DFT results

Formula  Space group  Case  Method  Result  expt.
β-beryllium dihydroxide  -  -  GW (G0W0@r²SCAN)  theoretical bandgap 9.1 eV  -
LiMnF4  No. 14  -  r²SCAN+U+rVV10  calculated density 3.56 g/cc; ΔE vs. competing phases -19 meV/atom  -
Rb2CrGeCl6  No. 139  -  r²SCAN+U+rVV10  theoretical direct band gap 0.50 eV  -
Cs2MgHgF6  No. 225  start: r²SCAN  GW (G0W0@r²SCAN)  theoretical bandgap 6.8 eV  -
Ba2SiSe4  P21/m  -  diffusion Monte Carlo on cohesion (with LDA's fixed nodes, against r²SCAN+rVV10)  change in cohesive energy on going from DFT to diffusion QMC -0.13 eV/atom  -
Be11CP6  No. 146  -  r²SCAN+rVV10  calculated density 2.31 g/cc; ΔE vs. competing phases 55 meV/atom; cohesive energy 4.25 eV/atom  -
Sb2Te2Se  No. 166  -  HSE06  theoretical bandgap 0.1 eV  Sb2Te2Se (alloy, R-3m): band gap = 0.42 eV (98 K, FTIR)
Be5As2Se2  No. 115  -  r2SCAN  calculated density 4.11 g/cc; ΔE vs. competing phases 8 meV/atom; cohesive energy 3.82 eV/atom  -
SiHCl3  No. 173  -  r²SCAN+rVV10  calculated density 1.81 g/cc; ΔE vs. competing phases 8 meV/atom; cohesive energy 3.35 eV/atom  -
Rb2Sn(BO3)2  No. 166  -  r2SCAN  magnetic moment per atom 0.0 μB per atom  -
Ca2ScAs2  No. 127  -  a learned potential, on a structure that the potential relaxed and DFT didn't  MLIP-relaxed volume (no DFT relaxation) 23.73 Å³/atom; MLIP formation energy (MLIP-relaxed structure, no DFT relaxation) -1.117 eV/atom; energy relative to competing phases from a machine-learning potential, on a geometry optimized with the potential but not with DFT 178 meV/atom  -
RbMoReAs2  No. 187  -  r2SCAN  volume per atom 29 Å³/atom  -
rubidium hexachloroplatinate(IV)  No. 225  -  r²SCAN+rVV10  calculated density 4.06 g/cc; ΔE vs. competing phases -184 meV/atom; cohesive energy 3.29 eV/atom  density = 3.94 g/cm³ (290.65 K)
manganese monoxide  No. 136  -  r2SCAN  calculated density 4.36 g/cc; ΔE vs. competing phases 34 meV/atom; cohesive energy 4.90 eV/atom  MnO (Fm-3m): cohesive energy = 219 kcal/mol, or 4.75 eV per atom (six-coordinate structure); MnO (cubic, Fm-3m): density = 5.37 g/cm³ (298 K)
Rh2In11  No. 6  -  r2SCAN  calculated density 7.31 g/cc; cohesive energy 3.07 eV/atom; total density of states (TDOS) at EF 0.293 per eV per atom  -
GeSbI2  No. 156  -  r²SCAN+rVV10  magnetic moment per atom 0.0 μB per atom  -
Li2SrP4O12  No. 1  -  HSE06  ΔEf -2.5 eV/atom  -
Y2CoTiO6  P21/m  -  r²SCAN+U  theoretical bandgap 2.4 eV  -
Na3CoAl2O6  No. 164  -  r²SCAN+U  magnetic moment per atom 0.0 μB per atom  -
titanium(IV) oxysulfate  No. 62  -  HSE06  volume per atom 14 Å³/atom  volume = 12.95 Å³/atom (298 K, diffraction)
BaBePH  No. 156  -  PBE  theoretical bandgap 1.4 eV  -
Ir2ZrGa  No. 139  -  PBE  volume per atom 16 Å³/atom  -
K3Mo4O13  No. 139  -  r2SCAN  ΔEf -2.2 eV/atom  -
lithium metaaluminate  No. 122  -  HSE06  theoretical direct band gap 7.15 eV; calculated density 2.72 g/cc; ΔE vs. competing phases 24 meV/atom  LiAlO2 (γ, P41212): density = 2.55 g/cm³